{"compound": "monoclinic Sr3CaZn2N3Cl3", "space_group": "Cm", "method": "GGA-PBEsol", "E_f [eV per atom]": -1.2}
{"compound": "cubic Ga-Bi compound GaBi", "space_group": "Fm-3m", "method": "HSE", "theoretical band gap [eV]": 0.0}
{"compound": "hexagonal nickel carbide Ni2C", "space_group": "P-62m", "system": "same cell size and shape as Ni2B", "method": "HISS", "theoretical band gap [eV]": 0.0}
{"compound": "monoclinic hafnium titanium sulfide Hf3TiS8", "space_group": "C2/m", "method": "r²SCAN", "density [g/cc]": 5.433, "avg. NN distance r_NN [Å]": 2.462, "unit-cell parameter a [Å]": 11.42, "b [Å]": 7.256, "unit-cell parameter c [Å]": 6.198, "conventional-cell β [°]": 90.21}
{"compound": "monoclinic barium calcium tin selenide Ba2CaSnSe4", "space_group": "P2/m", "method": "GAM", "remark": "doubtful: it includes the strain energy of another functional's geometry", "E_f [eV per atom]": -1.3}
{"compound": "tetragonal Na2HgSiTe4", "space_group": "I-42m", "method": "MACE-MPA-0 (machine-learned potential)", "mean atomic volume [Å^3/atom]": 37}
{"compound": "trigonal Al4N3P", "space_group": "P3m1", "method": "GGA-PBEsol", "remark": "doubtful", "resistivity ρ at 300 K [micro-ohm cm]": 49}
{"compound": "orthorhombic Pb2Sn2SSe3", "space_group": "Pmm2", "method": "r²SCAN", "unit-cell parameter a [Å]": 4.255, "b [Å]": 6.083, "unit-cell parameter c [Å]": 8.648, "density [g/cc]": 6.831, "avg. NN distance r_NN [Å]": 2.916}
{"compound": "CoZnSi", "space_group": "P21/m", "method": "GGA-PBEsol", "DOS near E_F (about ±0.2 eV) [states/eV per atom]": 0.445, "shear modulus (VRH average) [GPa]": 69.93, "isotropic Young's modulus in the Voigt–Reuss–Hill (VRH) scheme [GPa]": 178.8, "isotropic Poisson ratio (VRH)": 0.278, "polycrystalline longitudinal sound velocity [km/s]": 5.990, "polycrystalline transverse sound velocity [km/s]": 3.321}
{"compound": "trigonal rubidium potassium aluminum fluoride Rb2KAlF6", "space_group": "P-3m1", "method": "r²SCAN", "frequency of the lowest Γ-point optical mode (negative values denote imaginary frequencies) [cm^-1]": 40.64}
{"compound": "tetragonal barium palladium zinc silicide BaPdZn2Si", "space_group": "I4mm", "method": "SCAN+rVV10", "DOS near E_F (about ±0.2 eV) [states/eV per atom]": 0.427}
{"compound": "triclinic indium gallium aluminum oxide In5GaAl2O12", "space_group": "P1", "method": "MACE-MPA-0 (machine-learned potential)", "E_f [eV per atom]": -2.1}
{"compound": "trigonal Rh-In compound Rh2In3", "space_group": "P-3m1", "system": "-0.8% axial strain in the [0001] direction", "method": "GGA-PBEsol", "mean atomic volume [Å^3/atom]": 19}
{"compound": "delafossite CuGaO2", "space_group": "R-3m", "system": "+0.5% biaxial strain in the (10-10) plane", "method": "HSE", "frequency of the lowest Γ-point optical mode (negative values denote imaginary frequencies) [cm^-1]": 129.4}
{"compound": "monoclinic strontium silver oxide SrAgO2", "space_group": "C2/m", "system": "+1.2% axial strain in the [001] direction", "method": "r2SCAN+D3(BJ)", "frequency of the lowest Γ-point optical mode (negative values denote imaginary frequencies) [cm^-1]": 61.77}
{"compound": "Ca2N2S", "space_group": "C2/c", "method": "PBEsol+D3(BJ)", "DOS near E_F (about ±0.4 eV) [states/eV per atom]": 0.507}
{"compound": "tetragonal Sr-Ga compound SrGa6", "space_group": "P4/mmm", "method": "HSE", "E_f [eV per atom]": -0.3}
{"compound": "TlNaCu2Se2", "space_group": "P-3m1", "method": "PET-OMat-S (machine-learned potential)", "frequency of the lowest Γ-point optical mode (negative values denote imaginary frequencies) [cm^-1]": 39.56}
{"compound": "NaScMnCl6", "space_group": "P312", "method": "MACE-MPA-0 (machine-learned potential)", "remark": "doubtful: it relaxed to a cell whose proportions differ from the given one's by over 8%", "frequency of the lowest Γ-point optical mode (negative values denote imaginary frequencies) [cm^-1]": -73.76}
{"compound": "tetragonal yttrium scandium vanadium oxide YScV2O8", "space_group": "I-4m2", "method": "HSE", "remark": "doubtful: it includes the strain energy of another functional's geometry", "excess enthalpy over a mechanical mixture of I41/amd YVO4 and I41/amd ScVO4 [meV/atom]": 15.42}
{"compound": "rhombohedral yttrium indium gallium nitride Y2In2GaN5", "space_group": "R-3m", "system": "(10-10) plane strained biaxially by -1.5%", "method": "r2SCAN+SOC", "theoretical minimum direct energy gap [eV]": 1.898}
{"compound": "ScCuS2", "space_group": "R-3m", "method": "r²SCAN", "theoretical band gap [eV]": 1.4, "experimental value": "ScCuS2 (P3m1): band gap = 2.05 eV (powder, diffuse reflection spectroscopy)"}
{"compound": "orthorhombic Mg2CdHgS2Se2", "space_group": "Pmm2", "system": "(010) plane strained biaxially by +3%", "method": "r²SCAN", "unit-cell parameter a [Å]": 4.317, "b [Å]": 8.194, "unit-cell parameter c [Å]": 6.036, "density [g/cc]": 4.539, "avg. NN distance r_NN [Å]": 2.551, "shortest Mg nearest-neighbour distance [Å]": 2.513}
{"compound": "CaPbSe2", "space_group": "P4/mmm", "method": "MACE-MPA-0 (machine-learned potential)", "mean atomic volume [Å^3/atom]": 29}